Calculated properties

InAlAsSb (R3m), -3.6% biaxial strain in the (0001) plane | PET-OMAD-S (machine-learned potential) (remark: without LO-TO splitting) | top zone-centre optical mode 351 1/cm
ordered Sn₀.₅Ge₀.₅O (P4/nmm, no. 129), [110] axis strained uniaxially by +3% | rev-vdW-DF2 (remark: without LO-TO splitting) | top zone-centre optical mode 508 1/cm
IrRhAl₆ (P6̄m2, no. 187) | PET-OMAD-S (machine-learned potential) (remark: without LO-TO splitting) | top zone-centre optical mode 414 1/cm
CSiO₄ (F222, no. 22) | SevenNet-0+D3(BJ) (machine-learned potential) (remark: without LO-TO splitting) | top zone-centre optical mode 1317 1/cm
fluorite-type SrCl2 (Fm-3m), -1% biaxial strain in the (001) plane | PBE (remark: without LO-TO splitting) | top zone-centre optical mode 178 1/cm
anti-Ruddlesden-Popper Sr4Sb2O (I4/mmm), +2.25% shear strain between [100] and [001] | PBEsol (remark: without LO-TO splitting) | top zone-centre optical mode 302 1/cm
Ta3WMo4N4 (P4mm) | PET-MAD-S 1.6 (machine-learned potential) (remark: without LO-TO splitting) | top zone-centre optical mode 636 1/cm
Tl₃SbS₃ (R3m, no. 160), [112̄0] axis strained uniaxially by +2.25% | r2SCAN (remark: without LO-TO splitting) | top zone-centre optical mode 323 1/cm [experiment: unstrained Tl3SbS3 (R3m): highest zone-centre phonon 326 cm⁻¹ (powder, 77 K, infrared absorption)]
cubic K₃Sb, pressure: 1 GPa | PET-OMAD-S (machine-learned potential) (remark: without LO-TO splitting) | top zone-centre optical mode 124 1/cm
Hg₃ZnSeTe₃ (R3m, no. 160) | Stillinger-Weber (force field) (remark: without LO-TO splitting) | top zone-centre optical mode 283 1/cm
elpasolite Cs₂NaBiF₆ (Fm3̄m, no. 225) | PBEsol (remark: without LO-TO splitting) | top zone-centre optical mode 451 1/cm
ordered In₀.₅Ga₀.₅N (R3m, no. 160) | MACE-MPA-0 (machine-learned potential) (remark: without LO-TO splitting) | top zone-centre optical mode 636 1/cm
SbAs (R3m), +4.5% shear strain between [11-20] and [0001] | PBEsol (remark: without LO-TO splitting) | top zone-centre optical mode 169 1/cm
TaNbCN (P3m1, no. 156) | PBE (remark: without LO-TO splitting) | top zone-centre optical mode 714 1/cm
BaCaHf₂O₆ (P4/mmm, no. 123) | MACE-MPA-0 (machine-learned potential) (remark: without LO-TO splitting) | top zone-centre optical mode 790 1/cm
Ga₃Al₃N₅P (P3m1, no. 156) | PET-MAD-S 1.6 (machine-learned potential) (remark: without LO-TO splitting) | top zone-centre optical mode 773 1/cm